Simulation summary

According to r²SCAN+SOC, SnGe2C in R3m has an E_f of 0.46 eV per atom.
At the r2SCAN level, InAs in P6_3/mmc shows a lattice constant a of 3.984 Å, a unit-cell parameter c of 6.773 Å, a density of 6.769 g/cm³, an avg. NN distance rNN of 2.856 Å and an average distance from In to its 6 nearest neighbors of 2.856 Å. As measured, InAs (F-43m) has a density of 5.66 g/cm³ (given as specific gravity).
According to B1WC, KNaTa2O6 in Fm-3m has a computed energy band gap of 3.48 eV.
At the r²SCAN+D3(BJ) level, TaNS in R-3m shows a V/N of 15.4 Å³/atom.
According to PBEsol, Mg2HfRh4In in P4/mmm has an intrinsic resistivity at 300 K of 6.0 μΩ-cm.
According to PET-OMAD-S (machine-learned potential), MgHg3S2Te2 in Amm2 (remark: without LO-TO splitting) has a maximum zone-center phonon frequency (no LO-TO splitting) of 304 1/cm.
At the r2SCAN level, IrCoCuAl3 in P4mm shows a V/N of 12.6 Å³/atom.
At the rVV10 level, BiSeBr in P6_3mc ((0001) plane strained biaxially by +2.25%, remaining dimensions unchanged) shows a wavenumber of the lowest-lying optical phonon at the Brillouin zone centre (negative if imaginary) of 18.18 1/cm.
According to DD-r²SCANH, SrCaBi4O8 in Cm has a computed energy band gap of 4.50 eV.
At the PET-OMAD-S (machine-learned potential) level, Ca3SnSe4 in Cmmm shows a V/N of 25.8 Å³/atom.
According to WC, ordered Ba0.5Sr0.5Te in P4/mmm has a V/N of 39.2 Å³/atom.
According to r²SCAN+D3(BJ), Sn3S5Te in P31m (remark: without LO-TO splitting) has a maximum zone-center phonon frequency (no LO-TO splitting) of 325 1/cm.
At the r2SCAN level, MgS in P4_2/mnm (at a pressure of 6 GPa) shows a largest normal-mode wavenumber at the simulation cell's Brillouin-zone center of 354.2 1/cm.
At the HSE06 level, Ag2ZnSnS4 in I-4 shows a density of 4.706 g/cm³, an avg. NN distance rNN of 2.417 Å, a lattice constant a of 5.838 Å, a unit-cell parameter c of 10.94 Å and an average distance from Ag to its 4 nearest neighbors of 2.575 Å. When it is measured, the density is 4.822 g/cm³ (pirquitasite, calculated from X-ray cell, X-ray diffraction) and a = 5.814 Å (tetragonal).
At the PET-OMAD-S+D3(BJ) (machine-learned potential) level, BeCd4SeTe4 in R3m shows an elastic tensor component C44 of 13.09 GPa, a Poisson's ratio from the Hill-averaged bulk and shear moduli of 0.360, a longitudinal sound speed in the polycrystalline material of 3.418 km s⁻¹, a transverse elastic wave velocity in the polycrystal of 1.599 km s⁻¹ and a θD^el of 173.7 K.
According to MS0, TaMoInC in P-6m2 has an electronic DOS in a window of about ±0.2 eV centered on the Fermi energy of 0.474 states/eV per atom.
According to DD-r²SCANH, Rb2TeBr4I2 in C2/m has a computed lowest direct band-gap energy E_dir of 3.339 eV.
According to PET-OMat-S (machine-learned potential), Nb3W5 in Im-3m has a wavenumber of the lowest-lying optical phonon at the Brillouin zone centre (negative if imaginary) of 133.7 1/cm.
According to r²SCAN+SOC, LaSc5O9 in Cm (-2.4% uniaxial strain along [010], other dimensions held) has a computed lowest direct band-gap energy E_dir of 3.781 eV.
At the r²SCAN+rVV10 level, ordered Sn0.3Si0.7 in I-4m2 shows an electronic DOS in a window of about ±0.2 eV centered on the Fermi energy of 0.121 states/eV per atom.
At the r²SCAN+SOC level, RbCsAg3AuP2 in Cm shows a V/N of 32.2 Å³/atom.
According to PBEsol, CoAlSi in P21/m (remark: without LO-TO splitting) has a maximum zone-center phonon frequency (no LO-TO splitting) of 459 1/cm.
At the PBEsol level, TiVRu2N2 in Imm2 (remark: without LO-TO splitting) shows a maximum zone-center phonon frequency (no LO-TO splitting) of 618 1/cm.
According to PET-OMat-S (machine-learned potential), Pt6MgAl in Fm-3m (remark: without LO-TO splitting) has a maximum zone-center phonon frequency (no LO-TO splitting) of 280 1/cm.
At the HSE06 level, Co2ZnGe2 in P-3m1 shows an E_f of 0.12 eV per atom.
According to PBEsol, Cs4Pt2S2TeSe in Cm (at a pressure of 6 GPa) (remark: without LO-TO splitting) has a maximum zone-center phonon frequency (no LO-TO splitting) of 346 1/cm.
According to HSE06, wurtzite ZnTe in P6_3mc (+2% (11-20) biaxial strain) (remark: without LO-TO splitting) has a maximum zone-center phonon frequency (no LO-TO splitting) of 170 1/cm. Measurements on unstrained ZnTe (zinc blende, F-43m) find a highest zone-centre phonon of 177 cm⁻¹ (single crystal, 300 K, off-resonance Raman).
At the mBEEF level, Ba2AgAu4Bi3 in P-4m2 shows an electronic DOS in a window of about ±0.2 eV centered on the Fermi energy of 0.304 states/eV per atom.
At the PBEsol level, TiFe5 in Cmmm (remark: doubtful: it relaxed to a cell whose proportions differ from the given one's by over 8%) shows a V/N of 11.4 Å³/atom.
According to rVV10, TaPt2SeS4Te in Cm has a computed energy band gap of 0.00 eV.
At the LDA level, Ga4PAsSb2 in Pmm2 (remark: without LO-TO splitting) shows a maximum zone-center phonon frequency (no LO-TO splitting) of 333 1/cm.
According to PBEsol, BaScLiSSe2 in Cmcm (+2% (100) biaxial strain) has a computed energy band gap of 1.13 eV.